Simulation summary

DFT-LDA gives Ge1 N2 O1 Si1 (space group Cm) (biaxially strained by -0.5% in the (001) plane) a calculated E_g^dir of 3.574 eV.
DFT-LDA gives Pb2SnGeF8 (space group P4mm) a calculated E_g^dir of 3.392 eV.
r²SCAN gives ordered Hf0.6Zr0.4O2 (space group I4/mmm) a calculated E_g^dir of 4.051 eV.
HSE06@PBE gives Al1 Ga2 N3 (space group P3m1) a calculated E_g^dir of 3.441 eV. Experiment gives Al1 Ga2 N3 (alloy, P63mc) a band gap of 4.09 eV (film, photoluminescence peak).